At the r2SCAN+rVV10 level, Cs6I2Br3 (space group C2/m) shows an atomic volume of 55.7 Å3/atom.
At the r2SCAN+U level, a random alloy of ZnV0.25Al1.75O4 (space group I41/amd) shows an atomic volume of 9.6 Å3/atom.
At the GGA-PBE level, pyrochlore Re2Cd2O7 shows an atomic volume of 12.6 Å3/atom. In the lab, it shows a volume of 12.13 Å³/atom (diffraction).
At the r²SCAN level, BaLa2Rh (space group R3m) shows an atomic volume of 40.1 Å3/atom.
According to r²SCAN, ZrCl3 (space group P63/mcm) has an atomic volume of 28.4 Å3/atom. As measured, ZrCl3 (C2/m) has a volume of 40.84 Å³/atom (diffraction).
At the r²SCAN level, CuSr2Si (space group Amm2) shows an atomic volume of 28.2 Å3/atom.
At the r2SCAN+rVV10 level, Ba12As5N2 (space group C2/m) shows an atomic volume of 38.4 Å3/atom.
At the r2SCAN+rVV10 level, PaCaTl2Se4 (space group P2/m) shows an atomic volume of 29.6 Å3/atom.
At the r2SCAN+rVV10 level, CsSrNpBr6 (space group Cc) shows an atomic volume of 36.7 Å3/atom.
According to r²SCAN, Sn2Sr5Sb (space group I4/mcm) has an atomic volume of 37.0 Å3/atom.
According to r²SCAN, AlPd3Ti2 (space group P2/m) has an atomic volume of 15.1 Å3/atom.
At the MS2 level, Ni2NbSn (space group Fm-3m) shows an atomic volume of 14.4 Å3/atom. When it is measured, the volume is 14.74 Å³/atom (diffraction).